DFT results

PBE predicts that Pb4Sn2S4TeSe [Amm2] has a lattice constant a of 6.024 Å, a lattice constant b of 6.031 Å, a lattice constant c of 19.57 Å, a density of 6.545 g/cm³ and a mean distance to the nearest neighbour of 2.830 Å.
PBE predicts that Li₄MnCo₃O₈ [R-3m] (-2% biaxial strain in the (0001) plane) has a lattice constant a of 5.607 Å, a lattice constant c of 14.27 Å, a density of 4.967 g/cm³, a mean distance to the nearest neighbour of 1.970 Å, a shortest distance from Co to its first shell of neighbours of 1.930 Å and a longest distance from Co to its first shell of neighbours of 1.937 Å.
PBEsol gives B27 TiSi (+1% biaxial strain in the (001) plane) a lattice constant a of 6.519 Å, a lattice constant b of 3.658 Å, a lattice constant c of 4.939 Å, a density of 4.284 g/cm³, a mean distance to the nearest neighbour of 2.474 Å and a shortest distance from Si to its first shell of neighbours of 2.404 Å. When TiSi (Pnma) is measured, a = 6.55, b = 3.64, c = 4.99 Å (published cell of synthetic TiSi, on the paper's own axes). When unstrained TiSi (Pnma) is measured, the density is 4.21 g/cm³ (X-ray).
PBEsol gives Pb₄SSe₂Te [Cm] a lattice constant a of 14.39 Å, a lattice constant b of 4.339 Å, a lattice constant c of 7.503 Å, a density of 8.248 g/cm³, a mean distance to the nearest neighbour of 3.020 Å and a β of the conventional cell of 99.92 °.
PBE predicts that HfGe₂SiO₈ [P3] (+2.4% biaxial strain in the (0001) plane) has a lattice constant a of 5.532 Å, a lattice constant c of 9.393 Å, a density of 3.201 g/cm³, a mean distance to the nearest neighbour of 1.716 Å, a shortest distance from Ge to its first shell of neighbours of 1.734 Å and a longest distance from Ge to its first shell of neighbours of 1.773 Å.
PBEsol gives ReMoO₆ [P4/mmm] (+2% biaxial strain in the (001) plane) a lattice constant a of 3.851 Å, a lattice constant c of 7.539 Å, a density of 5.615 g/cm³, a mean distance to the nearest neighbour of 1.899 Å, a shortest distance from Mo to its first shell of neighbours of 1.911 Å and a longest distance from Mo to its first shell of neighbours of 1.926 Å.
PBE gives Cu₂In₂Se₃S [C2] (+1.6% uniaxial strain along [010]) a lattice constant a of 12.92 Å, a lattice constant b of 5.877 Å, a lattice constant c of 5.754 Å, a density of 5.308 g/cm³, a mean distance to the nearest neighbour of 2.419 Å and a shortest distance from Cu to its first shell of neighbours of 2.292 Å.
r2SCAN gives jadeite (NaAlSi₂O₆) [C2/c] (-1.5% biaxial strain in the (001) plane) a lattice constant a of 9.286 Å, a lattice constant b of 8.428 Å, a lattice constant c of 5.245 Å, a density of 3.417 g/cm³, a mean distance to the nearest neighbour of 1.703 Å and a shortest distance from Si to its first shell of neighbours of 1.589 Å. As measured, NaAlSi2O6 (C2/c) has a = 9.428, b = 8.565, c = 5.226 Å (single crystal, single-crystal X-ray diffraction, on the paper's own axes). As measured, unstrained NaAlSi2O6 (jadeite, C2/c) has a density of 3.33 g/cm³ (calculated from X-ray cell).
PBE+U predicts that AgPtCrF₆ [P31c] has a lattice constant a of 5.713 Å and a lattice constant c of 8.920 Å.
PBEsol predicts that TiNiGe₂Si₂ [C2] has a lattice constant a of 4.839 Å, a lattice constant b of 8.049 Å, a lattice constant c of 4.963 Å, a density of 6.049 g/cm³, a mean distance to the nearest neighbour of 2.560 Å and a β of the conventional cell of 119.0 °.
LDA predicts that CoPdTe₄ [P2/m] (-2.4% biaxial strain in the (001) plane) has a lattice constant a of 5.015 Å, a lattice constant b of 3.744 Å, a lattice constant c of 6.907 Å, a density of 8.657 g/cm³, a mean distance to the nearest neighbour of 2.524 Å and a shortest distance from Co to its first shell of neighbours of 2.499 Å.
PBE+D3(BJ) predicts that AuSbO₂ [P4mm] has a lattice constant a of 3.727 Å, a lattice constant c of 4.214 Å, a density of 9.950 g/cm³ and a mean distance to the nearest neighbour of 2.184 Å.
PBEsol gives Sb2TiAlO6 [Pmm2] (at 2.5 GPa) a lattice constant a of 3.668 Å, a lattice constant b of 7.335 Å, a lattice constant c of 4.392 Å, a density of 5.824 g/cm³, a mean distance to the nearest neighbour of 1.905 Å and a shortest distance from Al to its first shell of neighbours of 1.765 Å.
PBEsol gives a sheet of WSe2 a lattice constant a of 3.273 Å, a mean distance to the nearest neighbour of 2.525 Å and a height between the outermost atoms of 3.350 Å.
PBE predicts that AlBN₂ [R3m] (-0.5% biaxial strain in the (0001) plane) has a lattice constant a of 2.852 Å, a lattice constant c of 14.09 Å, a density of 3.305 g/cm³, a mean distance to the nearest neighbour of 1.647 Å, a shortest distance from Al to its first shell of neighbours of 1.809 Å and a longest distance from Al to its first shell of neighbours of 1.888 Å.
PBEsol predicts that CoFe [Pm-3m] has a lattice constant a of 2.797 Å, a density of 8.706 g/cm³ and a mean distance to the nearest neighbour of 2.423 Å. When CoFe (Pm-3m) is measured, a = 2.86 Å (wairauite) and the density is 8.23 g/cm³ (wairauite, calculated from X-ray cell).